* Eu3In2P4 in Pnnm: vdW-DF3-opt2 a-axis length 6.439 angstrom, length of lattice vector b 15.867 angstrom, lattice constant c 4.287 angstrom; vs measured: a = 6.699, b = 16.097, c = 4.271 Å (90 K, diffraction, on the paper's own axes)
* PrH2 in Fm-3m: OFR2 a-axis length 5.510 angstrom; vs measured: a = 5.517 Å (fcc)
* δ-TaN in Fm-3m: PBEsol a-axis length 4.377 angstrom; vs measured: a = 4.33 Å (powder)
* CaSnSiO5 in C2/c: MS2 a-axis length 6.709 angstrom, length of lattice vector b 8.927 angstrom, lattice constant c 7.181 angstrom, β 113.47 degrees; vs measured: a = 6.668 Å (X-ray diffraction, on the paper's own axes)